haydeeite (Cu3Mg(OH)6Cl2)
functional: rev-vdW-DF2
computed band-gap energy: 0.33 eV

BaHgSe2 in Pmc2_1, no. 26, using the r2SCAN-rVV10 relaxed structure
functional: G₀W₀@PBE
computed band-gap energy: 1.68 eV
lab value: band gap = 1.56 eV (optical diffuse reflectance spectroscopy)

NiWO4 in P2/c, no. 13
functional: vdW-DF-cx
computed band-gap energy: 0.97 eV
lab value: optical gap = 3.0 eV (from a Tauc plot that assumes an indirect gap, at room temperature, by optical absorption, on a platelet of compacted powder)

Ga2Sn2S5 in Pna2_1, no. 33
functional: rVV10
computed band-gap energy: 1.59 eV
lab value: Ga2Sn2S5 (orthorhombic): band gap = 2.02 eV

LaCuOSe in P4/nmm, no. 129
functional: BEEF-vdW
computed band-gap energy: 1.57 eV
lab value: band gap = 2.8 eV (direct)

Ba3ZnSb2O9 in P63/mmc
functional: HSE06+D3
computed band-gap energy: 4.51 eV

Bi2I4O13 in P2_12_12_1, no. 19, using the r²SCAN-relaxed structure
functional: GLLB-SC
computed band-gap energy: 5.10 eV

Na7Co2O6 in C2/c, no. 15
functional: BLYP
computed band-gap energy: 0.00 eV

Tl4Ta2S11 in P-1, on the r2SCAN+rVV10 structure
functional: CAM-B3LYP
computed band-gap energy: 4.84 eV

rock salt RbCl in Fm-3m, no. 225
functional: revPBE+D3
computed band-gap energy: 5.19 eV
lab value: band gap = 8.5 eV

gamma-WO3
functional: r²SCAN0
computed band-gap energy: 4.03 eV
lab value: band gap = 2.6 eV (n-type)

Ba2B10O17 in P-1, no. 2
functional: r²SCANh
computed band-gap energy: 7.38 eV